First-principles data

We ran r²SCAN on InLaPd$_{2}$ in Pmma and found that its electron occupation of the 5s subshell per indium atom is 1.2, its DOS-weighted average of E − E$_{F}$ over occupied In 5s states is -5.80 eV, its electron occupation of the 5p subshell per indium atom is 2.1 and its DOS-weighted average of E − E$_{F}$ over occupied In 5p states is -2.32 eV. We ran r2SCAN+U+rVV10 on C$_{2}$H$_{6}$FeO$_{6}$ in P2$_{1}$/c and found that its K$_{0}$ is 28 GPa. We ran r²SCAN on CrTiV$_{4}$ in P4/mmm and found that its plasma frequency is 3.66 eV, its rms electron group velocity at E$_{F}$ is 2.70 ×10⁵ m/s, its figure of merit ρ$_{0λ}$ is 11.1 ×10⁻¹⁶ Ω m², its minimum plasma frequency is 2.66 eV, its maximum plasma frequency is 4.08 eV and its electrical resistivity times electron mean free path (ρ·λ) for transport along the best axis is 9.12 ×10⁻¹⁶ Ω m². We ran r2SCAN + SOC on BaH$_{6}$LaNa in P3 and found that its spin splitting ΔE$_{VB}$ is 0.00 meV, its coefficient α of the SOC-induced valence-band spin splitting is 0.09 eV Å and its spin-orbit-induced spin splitting in the conduction band is 11 meV. We ran r2SCAN+U on Cs2UMo3O12 in P2/c and found that its b-axis hole effective mass is 0.89 m0 and its hole effective mass at 18° from the normal to the bc plane is 1.0 m0. We ran r2SCAN+U on F$_{5}$Na$_{2}$Ni in C2/c and found that its formation energy from the elements is -2.50 eV/atom. When trigonal Bi$_{2}$Mg$_{3}$ is calculated with r2SCAN+rVV10, the atomic volume is 27.6 Å³ per atom. We ran r²SCAN on Ca$_{2}$InSi in P2$_{1}$/m and found that its first-neighbor distance r(In–Si) is 2.71 Å and its first-neighbor distance r(Ca–Si) is 3.15 Å. When CaP$_{7}$ in P2$_{1}$/c is calculated with r²SCAN, the energy spacing of the two uppermost valence bands is 0.00 eV. When NO$_{4}$Y in Pcca is calculated with r2SCAN+rVV10, the first-neighbor distance r(N–O) is 1.19 Å and the first-neighbor distance r(Y–O) is 2.20 Å. We ran HSE06 on BBaBiS$_{4}$ in P2$_{1}$/m and found that its calculated minimum direct energy gap is 2.64 eV, its calculated SOC-corrected band gap is 2.12 eV and its calculated spin-orbit-corrected direct band-gap energy is 2.20 eV. Experiment gives BBaBiS4 (C2/m) a band gap of 2.34 eV (experimental value quoted from Geng et al.). When LaPtSr in Pmmn is calculated with r2SCAN+rVV10, the average Sr Bader charge is 0.97 e, the average La Bader charge is 1.21 e and the average Pt Bader charge is -2.18 e.